With DFT (PBEsol), we obtain for Pb₂TeSeO₆ [Pm] a cell length a of 4.421 Å, a unit-cell parameter b of 5.673 Å, a c lattice constant of 6.688 Å, a mass density of 7.352 g/cm3, a ⟨dNN⟩ of 1.944 Å and an interaxial angle β in the conventional cell of 105.1 °.

With DFT (PBE), we obtain for zinc blende aluminum arsenide a cell length a of 5.734 Å, a mass density of 3.591 g/cm3, a ⟨dNN⟩ of 2.483 Å, a shortest Al–neighbor distance in the first coordination shell of 2.483 Å and a longest Al–neighbour distance in the first coordination sphere of 2.483 Å. In the lab, AlAs (F-43m) shows a = 5.662 Å (cubic) and a density of 3.76 g/cm³ (zincblende, calculated from lattice parameter).

With DFT (PBE), we obtain for LaLuAl₂O₆ [I4̄2m] a cell length a of 5.288 Å, a c lattice constant of 7.544 Å, a mass density of 7.303 g/cm3, a ⟨dNN⟩ of 1.999 Å, a shortest La–neighbor distance in the first coordination shell of 2.483 Å and a longest La–neighbour distance in the first coordination sphere of 2.887 Å.

Calculations on ZrTiSn₂S₈ [C2/m] (-3.6% biaxial strain parallel to (001)) with DFT (r2SCAN) yield a cell length a of 12.05 Å, a unit-cell parameter b of 7.071 Å, a c lattice constant of 7.179 Å, a mass density of 4.044 g/cm3, a ⟨dNN⟩ of 2.478 Å and a shortest Sn–neighbor distance in the first coordination shell of 2.506 Å.

Calculations on SrCa₂Fe₆O₁₂ [P6̄] with PBE+U yield a cell length a of 9.417 Å and a c lattice constant of 3.077 Å.

With DFT (PBEsol), we obtain for cobalt aluminide [Cm] (+1% biaxial strain parallel to (010)) a cell length a of 8.957 Å, a unit-cell parameter b of 2.686 Å, a c lattice constant of 6.261 Å, a mass density of 5.973 g/cm3, a ⟨dNN⟩ of 2.439 Å and a shortest Co–neighbor distance in the first coordination shell of 2.418 Å. In experiments on unstrained CoAl (Pm-3m), the density is 6.07 g/cm³ (pycnometric).

Calculations on Hg₄SeTe₂S [Aem2] (-0.75% biaxial strain parallel to (001)) with DFT (PBEsol) yield a cell length a of 8.810 Å, a unit-cell parameter b of 8.785 Å, a c lattice constant of 12.65 Å, a mass density of 7.928 g/cm3, a ⟨dNN⟩ of 2.644 Å and a shortest Te–neighbor distance in the first coordination shell of 2.800 Å.

With PBE+D3(BJ), we obtain for 1T-VTe2 [P-3m1] a cell length a of 3.575 Å, a c lattice constant of 6.350 Å, a mass density of 7.233 g/cm3 and a ⟨dNN⟩ of 2.676 Å. When VTe2 (P-3m1) is measured, a = 3.689, c = 6.405 Å (CdI2 type).

Calculations on Na₂ZnBr₄ [Pnma] (-2.25% biaxial strain parallel to (001)) with DFT (r2SCAN) yield a cell length a of 14.15 Å, a unit-cell parameter b of 8.263 Å, a c lattice constant of 6.847 Å, a mass density of 3.574 g/cm3, a ⟨dNN⟩ of 2.552 Å and a shortest Na–neighbor distance in the first coordination shell of 2.893 Å. Experimentally, Na2ZnBr4 (Pnma) has a = 14.463, b = 8.53, c = 6.766 Å (diffraction, on the paper's own axes).

Calculations on barium disilicide [P6/mmm] with DFT (PBEsol) yield a cell length a of 4.091 Å, a c lattice constant of 5.003 Å, a mass density of 4.431 g/cm3 and a ⟨dNN⟩ of 2.721 Å. As measured, it has a = 4.39, c = 4.83 Å (diffraction). As measured, BaSi2 (orthorhombic BaSi2 type, Pnma) has a density of 3.68 g/cm³.

With DFT (PBE), we obtain for Pt₂PdNiSi₄ [Pm] (under 12 GPa) a cell length a of 5.423 Å, a unit-cell parameter b of 3.445 Å, a c lattice constant of 5.852 Å, a mass density of 10.14 g/cm3 and a ⟨dNN⟩ of 2.359 Å.

Calculations on NiCu₇In₄ [P3̄m1] (under 12 GPa) with DFT (r2SCAN) yield a cell length a of 4.208 Å, a c lattice constant of 10.54 Å, a mass density of 9.896 g/cm3, a ⟨dNN⟩ of 2.560 Å, a shortest Cu–neighbor distance in the first coordination shell of 2.531 Å and a longest Cu–neighbour distance in the first coordination sphere of 3.005 Å.

With DFT (r2SCAN), we obtain for LaFe3B4O12 [R32] (remark: not the ground state) a cell length a of 9.649 Å, a c lattice constant of 7.636 Å, a mass density of 4.383 g/cm3, a ⟨dNN⟩ of 1.516 Å, a shortest B–neighbor distance in the first coordination shell of 1.370 Å and a longest B–neighbour distance in the first coordination sphere of 1.385 Å. In the lab, it shows a = 9.592, c = 7.597 Å (diffraction).

Calculations on Rb₂AgFeF₆ [I4/mmm] with PBE+U yield a cell length a of 6.239 Å and a c lattice constant of 8.806 Å.

With DFT (PBE), we obtain for Sr3Ti2SnO9 [P4/mmm] a cell length a of 4.003 Å, a c lattice constant of 11.96 Å, a mass density of 5.383 g/cm3 and a ⟨dNN⟩ of 2.138 Å.

Calculations on scandia [R3m] (uniaxially strained by -2.4% along [112̄0]) with DFT (PBEsol) yield a cell length a of 3.405 Å, a c lattice constant of 18.30 Å, a mass density of 3.815 g/cm3, a ⟨dNN⟩ of 2.034 Å, a shortest Sc–neighbor distance in the first coordination shell of 1.955 Å and a longest Sc–neighbour distance in the first coordination sphere of 2.311 Å. In the lab, unstrained Sc2O3 (cubic, Ia-3) shows a density of 3.864 g/cm³ (298 K).

Calculations on In₂SbAsSeTe₅ [Pm] (-2% biaxial strain parallel to (001)) with PBE+D3(BJ) yield a cell length a of 7.043 Å, a unit-cell parameter b of 4.082 Å, a c lattice constant of 10.09 Å, a mass density of 6.725 g/cm3, a ⟨dNN⟩ of 2.870 Å and a shortest Te–neighbor distance in the first coordination shell of 2.763 Å.

With DFT (LDA), we obtain for HfTi₃O₈ [P2/m] (-1% biaxial strain parallel to (100)) a cell length a of 4.661 Å, a unit-cell parameter b of 2.969 Å, a c lattice constant of 9.120 Å, a mass density of 5.921 g/cm3, a ⟨dNN⟩ of 1.950 Å and a shortest O–neighbor distance in the first coordination shell of 1.939 Å.

Calculations on BiMn₂SbO₆ [R3] (spin-polarized, FM) with DFT (PBEsol) yield a cell length a of 5.519 Å, a c lattice constant of 13.72 Å, a mass density of 7.388 g/cm3 and a ⟨dNN⟩ of 2.017 Å.

Calculations on WMo3S4Se4 [P3m1] with PBE+D3(BJ) yield a cell length a of 3.212 Å, a c lattice constant of 24.81 Å, a mass density of 6.859 g/cm3, a ⟨dNN⟩ of 2.456 Å, a shortest S–neighbor distance in the first coordination shell of 2.404 Å and a longest S–neighbour distance in the first coordination sphere of 2.415 Å.

Calculations on Li₂Co₉In₃C₄ [P6/mmm] with DFT (PBE) yield a cell length a of 5.123 Å and a c lattice constant of 9.947 Å.

With DFT (PBE), we obtain for Ba₆GeN₂Te [P6̄m2] a cell length a of 7.624 Å, a c lattice constant of 6.736 Å, a mass density of 5.154 g/cm3, a ⟨dNN⟩ of 2.923 Å, a shortest N–neighbor distance in the first coordination shell of 2.693 Å and a longest N–neighbour distance in the first coordination sphere of 2.712 Å.

With DFT (PBEsol), we obtain for In4GaP3As2 [R3m] (+1.2% biaxial strain in the (0001) plane) a cell length a of 4.205 Å, a c lattice constant of 50.68 Å, a mass density of 4.954 g/cm3, a ⟨dNN⟩ of 2.531 Å, a shortest As–neighbor distance in the first coordination shell of 2.450 Å and a longest As–neighbour distance in the first coordination sphere of 2.628 Å.

Calculations on Ru₃Ir₂Co [C2/m] (+1% biaxial strain parallel to (100)) with DFT (PBEsol) yield a cell length a of 8.775 Å, a unit-cell parameter b of 2.686 Å, a c lattice constant of 7.504 Å, a mass density of 15.56 g/cm3, a ⟨dNN⟩ of 2.611 Å and a shortest Co–neighbor distance in the first coordination shell of 2.601 Å.

With DFT (PBEsol), we obtain for L12 NbRh₃ a cell length a of 3.845 Å, a mass density of 11.73 g/cm3 and a ⟨dNN⟩ of 2.719 Å. Experiment gives it a = 3.865 Å (diffraction).

Calculations on CaHBO₃ [P2₁/c] (+2% biaxial strain parallel to (001)) with DFT (PBE) yield a cell length a of 3.667 Å, a unit-cell parameter b of 9.790 Å, a c lattice constant of 7.999 Å, a mass density of 2.485 g/cm3, a ⟨dNN⟩ of 1.426 Å and a shortest Ca–neighbor distance in the first coordination shell of 2.374 Å. Measurements on CaHBO3 (P21/c) find a = 3.567 Å (X-ray diffraction, on the paper's own axes).

With DFT (PBEsol), we obtain for hafnium germanate [P4̄2₁m] a cell length a of 4.614 Å, a c lattice constant of 6.130 Å, a mass density of 8.018 g/cm3, a ⟨dNN⟩ of 1.934 Å, a shortest Hf–neighbor distance in the first coordination shell of 2.047 Å and a longest Hf–neighbour distance in the first coordination sphere of 2.087 Å.

Calculations on osmium sesquisilicide [Pbcn] (+3% biaxial strain parallel to (001)) with DFT (PBEsol) yield a cell length a of 11.48 Å, a unit-cell parameter b of 9.240 Å, a c lattice constant of 5.473 Å, a mass density of 10.63 g/cm3, a ⟨dNN⟩ of 2.398 Å and a shortest Os–neighbor distance in the first coordination shell of 2.386 Å. As measured, Os2Si3 (Pbcn) has a = 11.094, b = 8.927, c = 5.551 Å (diffraction, on the paper's own axes). As measured, unstrained Os2Si3 (orthorhombic Ru2Ge3 type, Pbcn) has a density of 11.15 g/cm³ (X-ray density).

Calculations on GaBN₂ [R3m] (under 10 GPa) with DFT (r2SCAN) yield a cell length a of 2.852 Å, a c lattice constant of 14.17 Å, a mass density of 5.415 g/cm3, a ⟨dNN⟩ of 1.634 Å, a shortest B–neighbor distance in the first coordination shell of 1.484 Å and a longest B–neighbour distance in the first coordination sphere of 1.484 Å.

With DFT (PBE), we obtain for ScInAl₂N₄ [Pm] (uniaxially strained by +2.4% along [010]) a cell length a of 5.161 Å, a unit-cell parameter b of 3.394 Å, a c lattice constant of 5.873 Å, a mass density of 4.354 g/cm3, a ⟨dNN⟩ of 1.959 Å and a shortest N–neighbor distance in the first coordination shell of 1.890 Å.

Calculations on Co₂Pd [Immm] (+1.5% biaxial strain parallel to (001)) with DFT (PBEsol) yield a cell length a of 2.628 Å, a unit-cell parameter b of 3.548 Å, a c lattice constant of 7.803 Å, a mass density of 10.24 g/cm3, a ⟨dNN⟩ of 2.505 Å and a shortest Pd–neighbor distance in the first coordination shell of 2.530 Å.

With DFT (PBEsol), we obtain for digallium triselenide [P6₁22] (under 3 GPa) a cell length a of 6.549 Å, a c lattice constant of 18.42 Å, a mass density of 5.479 g/cm3, a ⟨dNN⟩ of 2.368 Å, a shortest Se–neighbor distance in the first coordination shell of 2.343 Å and a longest Se–neighbour distance in the first coordination sphere of 2.474 Å.